DFT results

According to DFT (r2SCAN), lutetium scandium sulfide (LuScS₂) [R3̄m] has a cell volume per atom of 18.5 Å³ per atom. According to DFT (r2SCAN), MgZnSi₂O₆ [P2₁/c] has a cell volume per atom of 10.5 Å³ per atom. At the DFT (PBEsol) level, the Li-Sc-Tc compound LiSc₂Tc [P4/mmm] shows a cell volume per atom of 19.6 Å³ per atom. According to DFT (r2SCAN), cesium lead fluoride (Cs₂PbF₆) [Fm3̄m] has a cell volume per atom of 21.9 Å³ per atom. According to DFT (r2SCAN), Tl2BiSbS4 [Pm] has a cell volume per atom of 27.1 Å³ per atom. At the r2SCAN+D3 level, NaNH2 [Pmmn] shows a cell volume per atom of 10.4 Å³ per atom. In the lab, NaNH2 (Fddd) shows a volume of 11.79 Å³/atom (diffraction). At the DFT (r2SCAN) level, the Ni-Zn compound Ni₂Zn₃ [P4/m] shows a cell volume per atom of 12.0 Å³ per atom. At the DFT (PBEsol) level, LiAg6In [Fm-3m] shows a cell volume per atom of 16.9 Å³ per atom. At the DFT (r2SCAN) level, Tc₂SeS₃ [Imm2] shows a cell volume per atom of 18.2 Å³ per atom. At the r2SCAN+rVV10 level, 1T-titanium(IV) telluride [P3̄m1] shows a cell volume per atom of 27.3 Å³ per atom. In experiments on TiTe2 (P-3m1), the volume is 26.76 Å³/atom (diffraction). According to DFT (r2SCAN), Mn2SeS [Pmmn] has a cell volume per atom of 18.4 Å³ per atom. At the DFT (r2SCAN) level, niobium aluminum telluride (Nb₆AlTe) [P4/nmm] shows a cell volume per atom of 19.3 Å³ per atom. At the DFT (r2SCAN) level, sodium niobium nitride (NaNbN₂) [P2/c] shows a cell volume per atom of 12.1 Å³ per atom. At the DFT (r2SCAN) level, SrPt [Pm-3m] shows a cell volume per atom of 24.5 Å³ per atom. According to DFT (r2SCAN), rhodium ditelluride [Fm3̄m] has a cell volume per atom of 23.9 Å³ per atom. Measurements on RhTe2 (Pa-3) find a volume of 22.27 Å³/atom (diffraction). At the r2SCAN+rVV10 level, Ti2Rh [I4/mmm] shows a cell volume per atom of 15.1 Å³ per atom. According to r2SCAN+rVV10, LaSeBr [P2₁/c] has a cell volume per atom of 32.0 Å³ per atom. At the r2SCAN+rVV10 level, Ga₄GeS₄ [Pa3̄] shows a cell volume per atom of 20.8 Å³ per atom. At the r2SCAN+rVV10 level, the Ba-Al compound BaAl₂ [Fd3̄m] shows a cell volume per atom of 25.3 Å³ per atom. According to r2SCAN+rVV10, NaPb2BiS4 [P4/nmm] has a cell volume per atom of 25.1 Å³ per atom. At the DFT (r2SCAN) level, ScNb2B2 [P4/mbm] shows a cell volume per atom of 13.1 Å³ per atom. At the DFT (PBE) level, barium gallium lead hydride (BaGaPbH) [P3m1] shows a cell volume per atom of 25.8 Å³ per atom. According to DFT (r2SCAN), the Sc-Zr-Mo-Tc compound ScZrMoTc₃ [R3m] has a cell volume per atom of 17.2 Å³ per atom. At the DFT (r2SCAN) level, the Sc-Fe-Ir compound ScFe₂Ir₅ [I4/mmm] shows a cell volume per atom of 14.2 Å³ per atom.